Computed values

Within WC, SrPd2Al (space group Pmmn) is found to have a DOS within ~0.2 eV of EF of 0.370 states/eV per atom.

Ca3W2N6 (space group I4/mmm) was studied in r²SCAN (remark: without LO-TO splitting), where its maximum zone-center phonon frequency (no LO-TO splitting) equals 941 cm-1.

Within r²SCAN, ditungsten boride (W2B) (space group I4/mcm) ((110) biaxial strain, ε∥ = +1.5%, ε⊥ = 0) is found to have a DOS within ~0.2 eV of EF of 0.538 states/eV per atom, an E_strain of 13.35 meV/atom and an average in-plane stress (σxx + σyy)/2 (tensile > 0) of 11.27 GPa.

NiAgGaAl (space group F-43m) was studied in r²SCAN, where its DOS within ~0.2 eV of EF equals 0.233 states/eV per atom, its mean Fermi velocity ⟨vF⟩ equals 10.96 10⁵ m/s, its free-carrier plasma energy averaged over all directions equals 7.350 eV and its product of resistivity and electron mean free path, averaged over directions equals 10.09 10⁻¹⁶ Ω m².

Zr2InMg (space group P4/mmm) was studied in r²SCAN, where its basal-plane resistivity scaling figure of merit (ρ0λ) equals 10.19 10⁻¹⁶ Ω m² and its ρ0 × λ (∥ c) equals 26.09 10⁻¹⁶ Ω m².

Within HISS, Cu2Ga2SeSTe2 (space group C2) is found to have a longitudinal sound speed in the polycrystalline material of 4.340 km s⁻¹, a polycrystalline transverse sound velocity of 2.385 km s⁻¹ and a Debye temperature ΘD from the average sound velocity of 275.9 K.

CsKH2 (space group R3m) was studied in r2SCAN+D4, where its mean atomic volume equals 26.2 Å3/atom.

Within HSE, ZnGa4As4S (space group R3m) is found to have a calculated Eg^dir of 1.474 eV.

Within optB86b-vdW, BaAg2Ge2 (space group I4/mmm) is found to have a mean atomic volume of 22.9 Å3/atom. As measured, it has a volume of 22.42 Å³/atom (diffraction).

Within PET-OMat-S (machine-learned potential), Pb3MgZnTe5 (space group R3m) is found to have a frequency of the lowest Γ-point optical mode (negative values denote imaginary frequencies) of 17.15 cm-1.

Within HISS, RuAl2 (space group I4/mmm) is found to have a mean atomic volume of 13.5 Å3/atom.

Rb3SeF (space group Pm-3m) was studied in GAM, where its formation energy per atom equals -1.58 eV/atom.

Within r²SCAN, Mg2TaN3 (space group Cmc21) is found to have a mean atomic volume of 13.2 Å3/atom.

Zn2Pb2Bi3As (space group C2) was studied in r²SCAN, where its crystal density equals 7.739 g cm⁻³, its average nearest-neighbor distance equals 2.631 Å, its cell parameter a equals 14.42 Å, its lattice parameter b equals 6.446 Å, its unit cell dimension c equals 6.388 Å and its β (conventional cell) equals 115.7 °.

Within GGA-PBEsol, ZnSm2Y (space group P4mm) is found to have a mean atomic volume of 28.1 Å3/atom.

Within HSE, HfNb3C2P2 (space group P3m1) is found to have a formation energy per atom of -1.04 eV/atom.

chalcopyrite lithium indium telluride (space group I-42d) (biaxial ε∥ = +0.8%, (110) plane) was studied in r2SCAN+D3(BJ), where its static dielectric constant equals 9.1. In experiments on unstrained LiInTe2 (tetragonal, I-42d), the static permittivity is 7.9.

Ir2Ni2GeSi (space group P4mm) was studied in LAK, where its DOS within ~0.2 eV of EF equals 0.917 states/eV per atom.

CdHgZn2Te4 (space group P-42m) was studied in r2SCANh, where its calculated Eg^dir equals 1.308 eV.

Ca2ZnO3 (space group Immm) was studied in HSE (remark: without LO-TO splitting), where its maximum zone-center phonon frequency (no LO-TO splitting) equals 701 cm-1.

BaMgW2O8 (space group I-4m2) was studied in PET-OMAD-S (machine-learned potential) (remark: without LO-TO splitting), where its maximum zone-center phonon frequency (no LO-TO splitting) equals 989 cm-1.

Within r²SCAN, Sc5Nb2O12 (space group C2/m) is found to have a formation energy per atom of -3.45 eV/atom.

Within optB86b-vdW, BiSbSTe2 (space group Cm) (remark: doubtful: it includes the strain energy of another functional's geometry) is found to have a formation energy per atom of -0.24 eV/atom.

Mo2Ru2CoIrSi6 (space group Fmm2) ([010], [001] shear strain component = +2.4%) was studied in r²SCAN, where its average nearest-neighbor distance equals 2.384 Å, its shortest Ir–X distance (X in the first shell) equals 2.467 Å and its maximum first-shell bond length around iridium equals 2.526 Å.

HfZr4S3Se7 (space group P3m1) was studied in r2SCAN+D3(BJ), where its frequency of the lowest Γ-point optical mode (negative values denote imaginary frequencies) equals 13.45 cm-1.

chalcopyrite zinc germanium arsenide was studied in HSE, where its frequency of the lowest Γ-point optical mode (negative values denote imaginary frequencies) equals 74.06 cm-1.

Within r²SCAN, GaB2NAs2 (space group P3m1) (at 6 GPa) (remark: without LO-TO splitting) is found to have a maximum zone-center phonon frequency (no LO-TO splitting) of 932 cm-1.

CsRbLi2S2 (space group P4mm) was studied in GGA-PBEsol, where its frequency of the lowest Γ-point optical mode (negative values denote imaginary frequencies) equals 66.31 cm-1, its lattice thermal conductivity at room temperature, averaged over x, y and z equals 1.699 W/(m·K), its lattice thermal conductivity perpendicular to the c axis at room temperature equals 2.172 W/(m·K), its c-axis κ_lat at room temperature equals 0.754 W/(m·K), its directionally averaged lattice thermal conductivity at room temperature without isotope scattering equals 1.709 W/(m·K) and its average electronic part of the relative permittivity equals 4.124.

As2Sb2SeSTe4 (space group P2/m) was studied in rVV10 (remark: without LO-TO splitting), where its maximum zone-center phonon frequency (no LO-TO splitting) equals 192 cm-1.

YScPdPt (space group Amm2) was studied in GGA-PBEsol, where its formation energy per atom equals -1.02 eV/atom.

Within PET-MAD-S 1.6 (machine-learned potential), BaLa3 (space group P4/mmm) is found to have a second-order elastic constant C44 of 9.92 GPa, a Poisson's ratio (Hill) of 0.355, a longitudinal sound speed in the polycrystalline material of 2.192 km s⁻¹, a polycrystalline transverse sound velocity of 1.040 km s⁻¹ and a Debye temperature ΘD from the average sound velocity of 101.1 K.

RbNa2BN2 (space group I4/mmm) (with the lattice vectors of KNa2BN2) was studied in GGA-PBEsol (remark: without LO-TO splitting), where its maximum zone-center phonon frequency (no LO-TO splitting) equals 1676 cm-1.